Computed values

Compound; Symmetry; Functional; Result; measured
TaNb2Pt3Al6; Cmmm; DFT (r2SCAN); average volume per atom 15.5 Å^3/atom; -
CrFeCoSi; F-43m; DFT (LDA); net magnetic moment μ 0.74 μB per atom; CrFeCoSi (alloy, Fm-3m): saturation moment per atom = 0.705 μB (saturation magnetization)